## Ta2CrTiMn2 [C2/m]
DFT (PBEsol) results
total magnetic moment per atom: 0.1 μB per atom

## Ta2VRh [P4/mmm]
AM05 results
mean atomic volume: 15 Å^3/atom

## CaMgPH [R-3m]
r2SCAN meta-GGA results
mean atomic volume: 19 Å^3/atom

## Sc2InGaN4 [Pm]
PBE0 results
calculated band gap E_g: 3.5 eV

## ordered AlP0.25As0.5Sb0.25 [I-4]
GFN1-xTB (tight binding) results
mean atomic volume: 22 Å^3/atom

## Be3Zn3S4Te2 [P3m1]
TPSS results
calculated min. direct gap: 1.562 eV

## TiSiO4 [I-4], -1.5% biaxial strain parallel to (001)
MACE-MPA-0 (machine-learned potential) results
energy relative to the unstrained structure: 0.666 meV atom⁻¹
mean in-plane stress σ_∥ (positive = tensile): -0.386 GPa

## InGaZnO4 [R3m], uniaxially strained by -3% along [11-20]
r2SCAN meta-GGA results
mean atomic volume: 12 Å^3/atom

## AlN [F-43m]
vdW-DF-cx results
calculated min. direct gap: 4.222 eV
observed: AlN (F-43m): smallest direct gap 5.93 eV (film, spectroscopic ellipsometry)

## NaIrS2 [P3m1]
DFT (PBEsol) results
formation energy from the elements: -0.7 eV atom⁻¹

## Ag2CdZrS4 [I-42m]
DFT (PBEsol) results
electron band mass: 0.86 m0

## ordered Cd0.5Zn0.5SnSb2 [I-4], external pressure of 4.5 GPa
DFT (PBEsol) results
mean atomic volume: 30 Å^3/atom

## Sr2CdB2O6 [C2/m]
HSE06 hybrid DFT results
mass density: 4.928 g/cc
mean nearest-neighbour distance: 1.678 angstrom
lattice parameter a: 9.297 angstrom
lattice parameter b: 5.222 angstrom
cell parameter along the c axis: 6.385 angstrom
β (conventional cell): 118.2 degrees

## TiS2 [I4/m]
DFT (PBEsol) results
remark: doubtful: the gap is so narrow that the bands may be crossed or inverted
calculated min. direct gap: 0.292 eV

## CSn3 [P3m1]
HSE06 hybrid DFT results
formation energy from the elements: 0.6 eV atom⁻¹

## Nb3MoRu2 [Cmmm]
AM05 results
remark: doubtful: it includes the strain energy of another functional's geometry
formation energy from the elements: -0.2 eV atom⁻¹